Computed values

| formula | symmetry | system | expt. | theory | remark | result |
|---|---|---|---|---|---|---|
| Ag3SF2 (010) surface | Immm, #71 | d_slab = 9.8 Å | - | MS-B86bl | - | average DOS within approximately ±0.2 eV of the Fermi level 0.273 states/eV per atom |
| Ba2Sr4Bi3O2 (101) surface | I4/mmm, #139 | d_slab = 14.9 Å | - | SCAN+rVV10 | doubtful: it includes the strain energy of another functional's geometry | specific surface energy 0.65 J m⁻² |
| La3Co3Sb | P63/m, #176 | point defect Pb_Sb, 1/4 substitution | - | r²SCAN | doubtful: the cells may differ in a second way, such as a distortion that only some of them made, so their differences needn't come from the stated change | a 9.679 angstrom; c-axis length 4.317 angstrom |
| Sr3CaZr4O12 | Pm, #6 | - | - | r²SCAN | - | effective mass of electrons 0.73 mₑ |
| CdVO3 | Pnma | - | - | r2SCAN0 | - | computed widest gap in the density of states around E_F 4.077 eV; computed occupied-unoccupied gap 4.077 eV; largest on-site spin moment 0.804 μ_B |
| CaAlAsO | P63mc | (11-20) surface, 9.7 Å film | - | GGA-PBEsol | - | specific surface energy 0.85 J m⁻² |
| Hf2SSe3 | P2/m, #10 | nanosheet, 2L | bulk Hf2SSe3 (alloy, P-3m1): band gap 1.35 eV (300 K, optical absorption edge) | HSE06+D3 | - | computed E_g 1.27 eV |
| Ti2NbSn | P4/mmm, #123 | point defect Ti_Sn[0], supercell size: 32 atoms, reference: pure elements | - | GGA-PBEsol | - | defect formation enthalpy ΔH_f 1.93 eV |
| RuPt5 | Amm2, #38 | - | - | HSE | doubtful: a missing or small moment may come from starting with too little spin, or none | average DOS within approximately ±0.4 eV of the Fermi level 1.194 states/eV per atom |
| Hf2ZrS3Se3 | Cm, #8 | - | - | DFT-LDA | doubtful: it includes the strain energy of another functional's geometry | E_form -1.61 eV/atom |
| Ca3Pt3NiPd2Ge6 | F222, #22 | - | - | HSE | doubtful: it includes the strain energy of another functional's geometry | ΔH_mix relative to CaPtPdGe2 (I-4m2) and CaPtNiGe2 (I-4m2) -7.942 meV atom⁻¹ |
| CaMg8 | I4/mmm, #139 | point defect Zn_Mg (next to 1 Ca and 11 Mg), 1/24 substitution | - | optB86b-vdW | - | average DOS within approximately ±0.4 eV of the Fermi level 0.481 states/eV per atom |
| Ba2SnTe3 (11-20) surface | P-3m1, #164 | d_slab = 4.8 Å | - | GGA-PBEsol | - | specific surface energy 0.34 J m⁻² |
| Ni2Ag2In5Bi (11-20) surface | P3m1, #156 | d_slab = 4.5 Å | - | HSE | doubtful: it includes the strain energy of another functional's geometry | specific surface energy 0.51 J m⁻² |
| CaAg3In (100) surface | I4mm, #107 | d_slab = 8.2 Å | - | HISS+SOC | - | computed E_g 0.00 eV |
| Hf2MoO6 | P-1, #2 | - | - | HSE | - | computed occupied-unoccupied gap 1.941 eV; largest on-site spin moment 1.286 μ_B |
| SrAu6Si | R-3m | (10-10) surface, 7.7 Å film | - | vdW-DF2 | doubtful: it includes the strain energy of another functional's geometry | specific surface energy 0.52 J m⁻² |
| Ru3Ga2Al | Cmmm | (010) surface, 6.3 Å film | - | HSE | - | work function 4.70 eV |
| MnFeCoNi | P3m1, #156 | - | - | GGA-PBEsol | - | a 2.446 angstrom; c-axis length 7.856 angstrom; density 9.316 g/cm^3; average nearest-neighbor distance 2.385 angstrom; smallest interatomic separation 2.337 angstrom |
| Cs2N3Br | P4/mbm, #127 | - | - | HSE | - | computed smallest direct gap 5.163 eV |
| Mg2Hg2Te3Se | Pm, #6 | - | - | HSE12s | doubtful: it includes the strain energy of another functional's geometry | ΔH_mix relative to MgHgTe2 (Pmn21) and MgHgSe2 (Pmn21) -8.841 meV atom⁻¹ |
| Fe3Ge | Pm-3m | Bi substituting for Ge, 1 in 8 | - | rev-vdW-DF2 | doubtful: it includes the strain energy of another functional's geometry | energy of substitution 2.67 eV |
| Ca2PtPd3Al4 | P-4m2 | neutral Pd-on-Pt antisite, 40-atom cell | - | r²SCAN | - | average nearest-neighbor outward relaxation at the defect site 0.010 angstrom; displacement d_max of the most displaced host atom 0.014 angstrom |
| Co3Ag2 | P3m1, #156 | - | - | GGA-PBEsol | - | average DOS within approximately ±0.4 eV of the Fermi level 0.898 states/eV per atom; spin polarization around the Fermi energy -58.95 %; largest on-site spin moment 1.793 μ_B |